Calculated properties

Crystal, Symmetry, Functional, Mean atomic volume [A^3/atom], measured
AlGaLi2O4, C2/m, DFT-PBEsol, 8.4, -
As6BiNi8Sb, Fmm2, DFT-PBE, 15.6, -
BiLa4Sb, I4mm, DFT-PBE, 33.7, -
alpha-arsenic, -, rev-vdW-DF2, 21.9, "volume = 21.52 Å³/atom (299 K, diffraction)"
MgO, Fm-3m, DFT-PBE, 9.6, "volume = 9.35 Å³/atom (300 K, diffraction)"
FeSi-type RhSn, -, PET-OMat-S (machine-learned potential), 17.6, volume = 16.90 Å³/atom (diffraction)
Mg4SSeTe2, Pm, DFT (LDA), 27.5, -
HgSe4Zn3, Cm, Stillinger-Weber (force field), 24.0, -
Hg4S3Se, P-43m, Stillinger-Weber (force field), 25.8, -
C3Mo2N3NbTa2W, Cm, DFT-r2SCAN, 10.5, -
TiW6, Fmmm, MACE-MPA-0 (machine-learned potential), 16.1, -
CaPb12Sr3, Im-3m, DFT-PBE, 31.9, -